PBE+D3(BJ) run on ordered Hf0.5Zr0.5SnS3Se in P3m1, trigonal, superlattice with 1/1 periodicity finished: formation energy per atom = -1.02 eV per atom
PET-MAD-S 1.6 (machine-learned potential) run on ordered Cd0.75Zn0.25S0.5Te0.5 in Pm, monoclinic finished: V/N = 28.4 Å³/atom
MACE-MPA-0 (machine-learned potential) run on ordered Mg0.25Zn0.25Cd0.5O in Pm, monoclinic, superlattice with 2/2 periodicity finished: K0 = 100 GPa
PET-OMat-S (machine-learned potential) run on WVO4 in Pnc2 finished: Voigt–Reuss–Hill shear modulus = 64.11 GPa, polycrystalline Young's modulus (Hill) = 172.5 GPa, highest Γ-point phonon frequency of the simulation cell = 726.9 cm-1, Hill-averaged Poisson ratio = 0.345, longitudinal acoustic velocity (polycrystalline average) = 6.124 km/s, transverse wave speed cT in a polycrystalline solid = 2.976 km/s
GGA-PBEsol run on HgZnSiS4 in I-4 finished: CBM effective mass = 0.24 m_0
PET-OMAD-S (machine-learned potential) run on cubic strontium zirconate in Pm-3m, cubic finished: V/N = 14.1 Å³/atom [observed: SrZrO3 (Pnma): volume 13.79 Å³/atom (diffraction)]
PBE+D3(BJ) run on zirconium ditelluride (ZrTe2), two-dimensional structure, bilayer, parallel stacking, Te above subsurface Te finished: length of lattice vector a = 3.881 Å, nearest-neighbor distance averaged over all atoms = 2.891 Å, vertical height h between the lowest and highest atoms = 10.27 Å, spacing d between monolayer centers in the bilayer = 6.603 Å
GGA-PBEsol run on hafnium vanadium oxide (HfVO4) in I-4m2, tetragonal finished: highest spin magnetic moment among all atomic sites = 0.993 Bohr magnetons
optB86b-vdW run on NbOS, sheet, two layers, parallel, O over a hollow (remark: doubtful) finished: work function = 6.14 eV
GGA-PBE run on ordered W0.5Mo0.5Ru3 in P-6m2, hexagonal finished: near-Fermi-level density of states (DOS, window half-width ≈ 0.4 eV) = 0.984 states/eV per atom
r²SCAN run on TaNbCN in P3m1, 4 + 4 superlattice (remark: doubtful: it includes the strain energy of another functional's geometry) finished: formation energy per atom = -0.95 eV per atom
GGA-PBE run on Co-Ni-Pt-Cu compound Co4NiPtCu2 in P2/m, monoclinic, superlattice with 2/2 periodicity finished: near-Fermi-level density of states (DOS, window half-width ≈ 0.4 eV) = 1.176 states/eV per atom, spin polarization P close to the Fermi level = -66.34 %, highest spin magnetic moment among all atomic sites = 1.810 Bohr magnetons
PET-OMAD-S+D3(BJ) (machine-learned potential) run on Tl2Ga2SSe3 in P3m1 finished: V/N = 24.8 Å³/atom
LAK run on MoTeSe in R3m finished: harmonic mean of the directional hole effective masses = 0.966 m_0
LDA run on HgGeSe2, two-dimensional structure (remark: doubtful) finished: electron affinity (EA) = 5.52 eV
MACE-MPA-0 (machine-learned potential) run on ordered In0.5Ga0.5P0.5As0.5 in Pm, monoclinic finished: V/N = 25.3 Å³/atom